Simulation summary

PET-OMat-S (machine-learned potential) gives In$_2$CoNiBi$_2$ (R3m) an atomic volume of 22 Å³ per atom. GGA-PBEsol gives Sc$_2$V$_2$CoCu (P4/mmm) an atomic volume of 15 Å³ per atom. MACE-MPA-0 (machine-learned potential) gives Fe$_2$PtNi (Pmmm) (+1.6% biaxial strain in the (010) plane) an atomic volume of 13 Å³ per atom. GGA-PBE gives delta-tungsten mononitride (-1.6% uniaxial strain along [1-100]) an atomic volume of 10 Å³ per atom. In experiments on unstrained WN (P-6m2), the volume is 10.23 Å³/atom (diffraction).